Simulation summary

Calculations on TiAgAl2 (space group P4/mmm) with DFT (r2SCAN) (remark: without LO-TO splitting) yield an ω_max(Γ) of 342 cm⁻¹.
Calculations on In6PAs5 (space group P3m1) (-1.2% biaxial strain in the (0001) plane) with PET-OMAD-S (machine-learned potential) (remark: without LO-TO splitting) yield an ω_max(Γ) of 315 cm⁻¹.
With PET-OMat-S (machine-learned potential), we obtain for Na3As-type Na3Sb (+1% uniaxial strain along [1-100]) (remark: without LO-TO splitting) an ω_max(Γ) of 190 cm⁻¹.
With PET-OMat-S (machine-learned potential), we obtain for Bi2FeAlO6 (space group R3) (remark: without LO-TO splitting) an ω_max(Γ) of 666 cm⁻¹.
Calculations on SnSiO4 (space group Cmmm) with rigid-ion Morse (force field) (remark: without LO-TO splitting) yield an ω_max(Γ) of 939 cm⁻¹.
With PET-OMat-S (machine-learned potential), we obtain for a sheet of PtSe2 (+0.75% biaxial strain in its plane) (remark: without LO-TO splitting) an ω_max(Γ) of 221 cm⁻¹.
Calculations on Ga2AlAs3 (space group P3m1) (-0.8% biaxial strain in the (10-10) plane) with DFT-PBE (remark: without LO-TO splitting) yield an ω_max(Γ) of 360 cm⁻¹.
With GFN1-xTB (tight binding), we obtain for InGaP2 (space group P3m1) (+3.6% shear strain between [1-100] and [11-20]) (remark: without LO-TO splitting) an ω_max(Γ) of 342 cm⁻¹. When unstrained InGaP2 (alloy, F-43m) is measured, the highest zone-centre phonon is 372 cm⁻¹ (infrared transmission).
Calculations on Al5As2Sb3 (space group I-4m2) (+1% biaxial strain in the (001) plane) with PBE+D3(BJ) (remark: without LO-TO splitting) yield an ω_max(Γ) of 355 cm⁻¹.
Calculations on LaScTa2O8 (space group P2) with SevenNet-l3i5 (machine-learned potential) (remark: without LO-TO splitting) yield an ω_max(Γ) of 781 cm⁻¹.
With DFT-PBEsol, we obtain for TiSi2O6 (space group C222) (at 2 GPa) (remark: without LO-TO splitting) an ω_max(Γ) of 1171 cm⁻¹.
Calculations on inverse Heusler Mn2CoAl with DFT-PBEsol (remark: doubtful; without LO-TO splitting) yield an ω_max(Γ) of 381 cm⁻¹.
Calculations on Ag6CTe (space group P-6m2) with PET-OMAD-S (machine-learned potential) (remark: without LO-TO splitting) yield an ω_max(Γ) of 565 cm⁻¹.
Calculations on YB6 (space group Pm-3m) with PET-OMat-S (machine-learned potential) (remark: without LO-TO splitting) yield an ω_max(Γ) of 1337 cm⁻¹.
With Buckingham (force field), we obtain for rutile (TiO2) (-3% biaxial strain in the (001) plane) (remark: without LO-TO splitting) an ω_max(Γ) of 965 cm⁻¹. When unstrained TiO2 (rutile, P42/mnm) is measured, the highest zone-centre phonon is 24.78 THz (B2g mode, Raman scattering).
With DFT-PBEsol, we obtain for calcite-type InBO3 (remark: without LO-TO splitting) an ω_max(Γ) of 1222 cm⁻¹.